Formula, Symmetry, Case, Method, Remark, Result, experimental value
AlSbO4, "R32, No. 155", -, r2SCAN+rVV10, -, separation ΔE between the top valence band and the next lower band at the hole band edge 0.02 eV; smallest splitting between the lowest and next conduction bands near the conduction band minimum 1.14 eV; closest approach in energy of the top valence band to the next lower band around the VBM 0.00 eV, -
SnSrN2, "R-3m, No. 166", -, r²SCAN, -, formation enthalpy -0.41 eV per atom, -
Pt3Ba, "R-3m, No. 166", -, r²SCAN, -, calculated density 14.75 g cm⁻³; energy above the convex hull of competing phases 8 meV/atom; E_coh 5.48 eV per atom; DOS(EF) 0.55 per eV per atom, -
AuYGe(10-10) surface, "P6_3mc, No. 186", -, PBE, -, WF 2.56 eV, -
InPO3, "Pnma, No. 62", -, "a learned potential, on a structure that the potential relaxed and DFT didn't", -, "volume after relaxation with a machine-learning interatomic potential instead of DFT 15.97 Å³/atom; MLIP formation energy (MLIP-relaxed structure, no DFT relaxation) -1.984 eV per atom; MLP-predicted formation energy with respect to competing phases for a structure relaxed by the MLP only, without DFT 177 meV/atom", -
BePt, "Pm-3m, No. 221", -, PBE, -, magnetic moment per atom 0.00 Bohr magnetons per atom, -
ZnCaOS, "P6_3mc, No. 186", -, "r2SCAN, with faces that PET-OMat relaxed and DFT didn't", -, "energy of formation for a particle size of 5 nm, from surface slabs optimised solely by an ML potential -1.993 eV per atom", -
"4H-SiC, doped with 10^18.35 cm⁻³ Al, grown at 1200 °C with anion share 1", -, -, HSE06 defect energies in mass action, -, log10 of the p-type carrier density in 1/cm³ 17.30; log10(compensating charge concentration [cm^-3]) 12.99; supersaturation of the dopant -0.116 eV, -
SnCdF6, "R-3, No. 148", -, r²SCAN, -, V/N 15.0 Å³/atom, volume = 15.06 Å³/atom (diffraction)
TlSbF8, "P2_1, No. 4", -, r2SCAN+rVV10, -, V/N 17.0 Å³/atom, -
fcc NbH2(111) surface, -, -, PBE, -, E_surf 1.14 J/m2, -
ZrTlTeSe(0001) surface, "P3m1, No. 156", -, r2SCAN+rVV10, -, E_surf 0.30 J/m2, -
Th7Se8, Fm-3m, (100) surface, r2SCAN+rVV10, -, E_surf 0.90 J/m2, -
CoYSi2(131) surface, "Cmcm, No. 63", -, RPBE, -, DFT (RPBE) adsorption energy for H* -0.28 eV; DFT (RPBE) adsorption energy for N* -0.78 eV; RPBE adsorption energy of H relative to that of N 0.50 eV, -
SnGa2O4Cl2, "C2/m, No. 12", -, HSE06, -, calculated electronic band gap 2.28 eV, -
YTlTe4, "P4/nbm, No. 125", -, r2SCAN+rVV10, -, V/N 32.9 Å³/atom, -
ATS-type SiO2 molecular sieve at 3 bar and 330 K, -, "5% Cl2 in N2, emptied to 0.02 bar", PBE-D4, -, cyclic working capacity 1.39 mmol/g, -
chalcopyrite BeSnAs2, I-42d, -, HSE06, -, calculated electronic band gap 1.32 eV, -
CaGeCl4, "C2/m, No. 12", -, vdW-DF-cx, -, V/N 27.0 Å³/atom, -
W2CuBiO8, "P-1, No. 2", -, r2SCAN+rVV10, -, calculated density 8.14 g cm⁻³; energy above the convex hull of competing phases 33 meV/atom; E_coh 5.77 eV per atom, -
zinc-blende BeTe, -, -, DD-r2SCANH with spin-orbit coupling, -, calculated electronic band gap 2.71 eV, band gap = 2.8 eV (indirect)
DyRbO2, "R-3m, No. 166", -, HSE06, 4f levels left out, calculated electronic band gap 5.07 eV, -
"0.95 µm of GaAs, doped to 1e15 cm⁻³", -, -, "band-to-band tunnelling in the simulated diode, from HSE06-matched PBE bands", -, log10 of the tunneling current at the breakdown voltage -13.2 A/cm², -
RbIrGe, P4/nmm, (001) surface, PBE, -, E_surf 0.05 J/m2, -